When CrNi5Sb (P4/mmm) is calculated with DFT-r2SCAN, the dNN(Cr–Ni) is 2.49 Å, the shortest Ni–Ni bond length is 2.49 Å and the dNN(Ni–Sb) is 2.56 Å. We ran r²SCAN+rVV10 on orthorhombic Br3Sm (Cmcm, #63) and found that its number of 5d electrons per samarium atom in filled states is 1.7, its number of 4p electrons per bromine atom in filled states is 5.3 and its barycentre of the filled part of the Br 4p band referenced to the valence band edge Ev is -1.91 eV. When tetragonal PuSbTe (P4/nmm, #129) is calculated with r²SCAN+rVV10, the free-carrier plasma frequency is 1.86 eV, the Fermi velocity vF (rms) is 5.46 ×10⁵ m/s, the electrical resistivity times electron MFP is 89.6 ×10⁻¹⁶ Ω m², the smallest principal plasma frequency is 0.52 eV, the maximum plasma frequency is 2.25 eV and the product of resistivity and electron mean free path along the most favourable axis is 62.4 ×10⁻¹⁶ Ω m². When CsK2AcCl6 (P21/c) is calculated with r²SCAN+rVV10, the dNN(Ac–Cl) is 2.84 Å, the dNN(K–Cl) is 3.07 Å and the dNN(Cs–Cl) is 3.26 Å. When triclinic MnC10O2N8H8 (P-1, #2) is calculated with r²SCAN+rVV10, the conduction-band effective mass is 2.70 mₑ. When AuCsI4O12 (C2) is measured, the band gap is 2.6 eV. We ran DFT-r2SCAN on triclinic AuCsI4O12 (P-1, #2) and found that its theoretical Eg^dir (with SOC) is 2.43 eV. When triclinic CoCsF6Ru (P-1, #2) is calculated with r²SCAN+U, the E_VBM − E_VBM(opposite spin) is 0.36 eV and the spin splitting between the conduction band edges is 0.93 eV. We ran DFT-r2SCAN on orthorhombic Hf2MnN4Sr (Cmcm, #63) and found that its largest on-site spin moment (sphere-integrated) is 3.10 Bohr magnetons.